Simulation summary

With PBEsol, we obtain for GaAlN2 (space group P3m1) (-2% biaxial strain in the (0001) plane) a strain perpendicular to the (0001) plane of 1.027 %. Calculations on BiSb3SeTe5 (space group Imm2, no. 44) (+1.5% biaxial strain parallel to (001)) with PBEsol yield a distance from bismuth to the furthest atom in its first coordination sphere of 3.170 Å and a strain perpendicular to the (001) plane of -1.522 %. Calculations on Na (space group Im-3m) with PET-OMat-S (machine-learned potential) yield a V/N of 36.9 Å^3/atom. Measurements on it find a volume of 37.98 Å³/atom (78 K, diffraction). With WC, we obtain for SrCaCd4Sb4 (space group P-3m1, no. 164) (+0.5% biaxial strain parallel to (0001)) a computed band-gap energy of 0.00 eV.